{"compound": "WMoTe4", "space_group": "Cm", "system": "sheet, 1 layer", "method": "r²SCAN+rVV10", "remark": "doubtful: it includes the strain energy of another functional's geometry", "energy of formation [eV/atom]": -0.11}
{"compound": "CsErSe4", "space_group": "P4/nbm, tetragonal", "method": "MACE-MPA-0 (machine-learned potential)", "remark": "not the ground state", "energy of formation [eV/atom]": -1.18}
{"compound": "TiInO3", "space_group": "R3c", "method": "DFT (PBEsol)", "energy of formation [eV/atom]": -2.23}
{"compound": "hexagonal Laves phase Os2Zr", "method": "DFT (PBEsol)", "energy of formation [eV/atom]": -0.37}
{"compound": "BiClSe", "space_group": "Pnma, orthorhombic", "method": "AM05", "remark": "doubtful: it includes the strain energy of another functional's geometry", "energy of formation [eV/atom]": -0.69}
{"compound": "MgZnGaAl3O8", "space_group": "R3m", "method": "DFT (PBEsol)", "energy of formation [eV/atom]": -2.67}
{"compound": "rhombohedral Sb2Se3", "method": "r²SCAN+D4", "remark": "doubtful: it includes the strain energy of another functional's geometry", "energy of formation [eV/atom]": -0.27, "experiment": "Sb2Se3 (Pnma): formation enthalpy -128 kJ/mol (at 298.15 K, by direct synthesis calorimetry)"}
{"compound": "BiO3Ru", "space_group": "R3c, rhombohedral", "method": "r²SCAN+rVV10", "remark": "doubtful: it includes the strain energy of another functional's geometry", "energy of formation [eV/atom]": -1.16}
{"compound": "PdIrGe", "space_group": "Pm", "method": "PET-OMat-S (machine-learned potential)", "energy of formation [eV/atom]": -0.25}
{"compound": "ordered MoS1.25Se0.25Te0.5", "space_group": "Cm, monoclinic", "system": "nanosheet, 1L", "method": "MACE-MPA-0+D3(BJ) (machine-learned potential)", "energy of formation [eV/atom]": -0.64}
{"compound": "S5Se3", "space_group": "I4/mmm, tetragonal", "method": "PET-OMat-S (machine-learned potential)", "energy of formation [eV/atom]": 0.44}
{"compound": "ordered Ge0.5Sn0.25Si0.25O2", "space_group": "P1, triclinic", "method": "DFT (PBE)", "energy of formation [eV/atom]": -1.81}
{"compound": "HfPtSi", "space_group": "Pnma", "method": "r2SCAN meta-GGA", "remark": "doubtful: it includes the strain energy of another functional's geometry", "energy of formation [eV/atom]": -1.15}
{"compound": "BiBr4I2Sb", "system": "nanosheet", "method": "DFT (PBE)", "energy of formation [eV/atom]": -0.73}
{"compound": "MgO3Si", "space_group": "C2/m, monoclinic", "method": "MACE-MPA-0+D3(BJ) (machine-learned potential)", "energy of formation [eV/atom]": -2.84, "experiment": "MgO3Si (enstatite, Pbca): formation enthalpy -1549 kJ/mol (298 K)"}
{"compound": "ordered Hf0.5Zr0.5Al3", "space_group": "I4mm, tetragonal", "method": "DFT (PBEsol)", "energy of formation [eV/atom]": -0.46}
{"compound": "ordered Al0.375In0.625N", "space_group": "Cm, monoclinic", "method": "PET-OMat-S (machine-learned potential)", "energy of formation [eV/atom]": -0.48}
{"compound": "wurtzite ZnTe", "space_group": "P63mc", "method": "MACE-MPA-0+D3(BJ) (machine-learned potential)", "energy of formation [eV/atom]": -0.38, "experiment": "ZnTe (zincblende (B3), F-43m): formation enthalpy -120 kJ/mol (298 K)"}
{"compound": "chalcopyrite CuGaS2", "method": "PET-MAD-S 1.6 (machine-learned potential)", "energy of formation [eV/atom]": -0.74}
{"compound": "rutile O2W", "method": "r²SCAN+rVV10", "remark": "doubtful: it includes the strain energy of another functional's geometry", "energy of formation [eV/atom]": -2.07, "experiment": "O2W (P21/c): formation enthalpy -590.1 kJ/mol"}
{"compound": "ordered Sn0.625Ge0.125Si0.25", "space_group": "I-42m, tetragonal", "method": "DFT (PBEsol)", "energy of formation [eV/atom]": 0.09}
{"compound": "Ti4CoAl7", "space_group": "Pmmm", "method": "DFT-LDA", "remark": "not the ground state; doubtful: it includes the strain energy of another functional's geometry", "energy of formation [eV/atom]": -0.41}
{"compound": "Sb6Se2Te7", "space_group": "C2/m", "system": "sheet, 1 layer", "method": "DFT-LDA", "remark": "doubtful: it includes the strain energy of another functional's geometry", "energy of formation [eV/atom]": -0.07}
{"compound": "InGaS3", "space_group": "R32", "method": "SevenNet-l3i5+D3(BJ) (machine-learned potential)", "energy of formation [eV/atom]": -0.63}
{"compound": "AlAs3GaIn", "space_group": "Pmm2, orthorhombic", "method": "RPBE", "remark": "doubtful: it includes the strain energy of another functional's geometry", "energy of formation [eV/atom]": -0.32}
{"compound": "CoAgSb2", "space_group": "P-3m1", "method": "DFT-LDA", "energy of formation [eV/atom]": -0.09}
{"compound": "ordered Hf0.75Zr0.25N", "space_group": "Pm-3m, cubic", "method": "DFT (PBE)", "energy of formation [eV/atom]": -1.76}
{"compound": "AlInO3", "space_group": "Cc, monoclinic", "method": "PBEsol+D3(BJ)", "remark": "doubtful: it includes the strain energy of another functional's geometry", "energy of formation [eV/atom]": -2.24}
{"compound": "Na2PtH6", "space_group": "Fm-3m", "method": "DFT (PBEsol)", "energy of formation [eV/atom]": -0.41}
{"compound": "2H-I2Pb", "space_group": "P-3m1, trigonal", "system": "nanosheet, 1L", "method": "DFT-LDA", "remark": "doubtful: it includes the strain energy of another functional's geometry", "energy of formation [eV/atom]": -0.91}
{"compound": "HfO4Si", "space_group": "Pmma, orthorhombic", "method": "DFT (PBE)", "energy of formation [eV/atom]": -2.98, "experiment": "HfO4Si (I41/amd): formation enthalpy -2050 kJ/mol (powder, 298 K, drop solution calorimetry)"}
{"compound": "Hf3GeO8", "space_group": "C2/m", "method": "DFT (PBEsol)", "energy of formation [eV/atom]": -3.07}